First-principles data

Task: estimate the r²SCAN result for Na2InAlSe3S in P1.
Answer: mean electronic relative permittivity 4.463 and long-wavelength refractive index (mean over directions) 2.113

Q: What does GGA-PBEsol give for NbZrAs$_{2}$ in P6$_{3}$mc, hexagonal?
A: The formation energy is -0.8 eV per atom.

Task: estimate the HSE06 result for post-perovskite MgGeO3 in Cmcm (+2.25% uniaxial strain along [010]).
Answer: calculated smallest direct gap 4.607 eV
Experimentally, unstrained MgGeO3 (Pbca) has an optical gap of 5.68 eV (polycrystal, 295 K, diffuse reflectance).

Task: estimate the r2SCAN-L result for ZrVAg in P4/nmm (at 7.5 GPa).
Answer: volume 17 Å³ per atom

Task: estimate the evGW0@r2SCAN result for ScInGe$_{2}$O$_{7}$ in C2, monoclinic.
Answer: calculated smallest direct gap 5.437 eV

Q: What does r²SCAN give for CdHgTe2 in P-4m2 (2 + 2 superlattice)?
A: The density is 6.667 g/cm³, the mean distance to the nearest neighbour is 2.841 Å, the lattice constant a is 4.652 Å, the lattice constant c is 13.08 Å, the mean distance from Cd to its 4 nearest neighbours is 2.840 Å and the mean distance from Hg to its 4 nearest neighbours is 2.846 Å.

Task: estimate the PET-OMat-S (machine-learned potential) result for LiNbO3-type TiMgO$_{3}$ in R3c, rhombohedral.
Answer: volume 11 Å³ per atom
Experiment gives TiMgO3 (R-3) a volume of 10.25 Å³/atom (diffraction).

Task: estimate the PET-OMat-S+D3(BJ) (machine-learned potential) result for ordered LaPtI$_{0.75}$Br$_{0.25}$ in Cm, monoclinic.
Answer: volume 31 Å³ per atom